Simulation summary

Q: What does vdW-DF2 give for S1 Se1 Si2 Te2 (Cm)?
A: The volume is 35 Å³/atom.

Task: estimate the r2SCAN meta-GGA result for Mo2 Ta3 (I4/mmm).
Answer: density 14.44 g/cm³, mean distance to the nearest neighbour 2.767 Å, lattice constant a 3.230 Å, lattice constant c 16.20 Å and mean distance from the Mo site to its 8 nearest neighbours 2.779 Å

Task: estimate the SCAN+rVV10 result for Pt1 S4 Se2 Sn1 Zr1 (Cm).
Answer: formation energy -0.9 eV/atom

Task: estimate the DD-RSH-CAM result for At1 Cl1 H8 N2 (F-43m).
Answer: calculated smallest direct gap 6.053 eV

Task: estimate the rVV10 result for Cd5 S1 Se3 Te1 (I4mm) (remark: doubtful: it includes the strain energy of another functional's geometry).
Answer: formation energy -0.4 eV/atom

Q: What does GAM give for ZnSbS (Pmn21) (on the lattice of CoSbS)?
A: The calculated band gap is 0.0 eV.

Q: What does PET-OMat-S (machine-learned potential) give for Ag4 Ca1 Sb2 (R-3m)?
A: The lowest optical phonon at the zone centre (negative if imaginary) is 46.81 cm⁻¹.

Task: estimate the r2SCAN meta-GGA result for As1 Cu3 S4 (P-43m).
Answer: volume 18 Å³/atom
Measurements on As1 Cu3 S4 (Pmn21) find a volume of 18.27 Å³/atom (diffraction).

Q: What does DFT (PBEsol) give for Mo3 Pt2 Rh1 (P4/mmm) (remark: doubtful)?
A: The resistivity at 300 K is 20 μΩ cm.

Task: estimate the optPBE-vdW result for Ag2 F5 In1 (Immm) (remark: doubtful).
Answer: hole mass (harmonic mean over directions) 3.980 m_e

Q: What does r²SCAN+D3(BJ) give for Be4 Br6 Cl1 I1 (P1)?
A: The highest zone-centre vibration of the computed cell is 616.5 cm⁻¹ and the energy of mixing from Be2Br3I and Be2Br3Cl in the Cm structure is 2.759 meV/atom.

Task: estimate the PET-OMat-S+D3(BJ) (machine-learned potential) result for C2H3AgClN (P21/m) (P = 1.5 GPa).
Answer: volume 12 Å³/atom

Q: What does MS2 give for AgPt (P4/mmm) (1 + 1 superlattice)?
A: The resistivity times mean free path, ρλ (along c) is 15.23 10⁻¹⁶ Ω m².

Q: What does HSE12+SOC give for Li2 Na1 O4 V1 (I-42m)?
A: The calculated smallest direct gap is 6.071 eV.

Q: What does WC give for Pd1 Ta1 (P4/nmm)?
A: The density of states within about 0.4 eV of the Fermi level is 0.623 states/eV per atom.

Q: What does r2SCAN meta-GGA give for B2 PdAl (Pm-3m)?
A: The bulk modulus is 174 GPa.

Task: estimate the DFT (PBEsol) result for Ag3 Bi1 S4 (I-42m) (fixed Ag3BiSe4 cell).
Answer: lowest optical phonon at the zone centre (negative if imaginary) 49.43 cm⁻¹

Q: What does r²SCAN+SOC give for HfGe (Cmcm) (remark: doubtful)?
A: The mean Fermi velocity is 4.115 10⁵ m/s.

Q: What does r2SCAN meta-GGA give for Ti1 W1 (Pmm2)?
A: The resistivity at 300 K is 98 μΩ cm.

Q: What does SevenNet-l3i5 (machine-learned potential) give for Zr2MoMg (P4/mmm) (remark: doubtful: it relaxed to a cell whose proportions differ from the given one's by over 8%)?
A: The formation energy is 0.0 eV/atom.

Q: What does DFT (PBEsol) give for Ag1 B2 Cu1 S4 (I-4) ((100) in-plane biaxial strain of +1.2%)?
A: The energy relative to the unstrained cell is 1.905 meV/atom and the mean in-plane stress, positive in tension is 1.716 GPa.

Q: What does DFT (PBEsol) give for NaLi3O2 (Pn-3m)?
A: The mean electronic relative permittivity is 3.012, the long-wavelength refractive index (mean over directions) is 1.735 and the birefringence (extraordinary less ordinary index) is 0.000.

Task: estimate the HSE06 hybrid DFT result for As1 Cu3 Mg2 (R-3m).
Answer: calculated band gap 0.0 eV

Q: What does DD-RSH-CAM give for Br2 I1 Na1 (R-3m)?
A: The calculated smallest direct gap is 3.458 eV.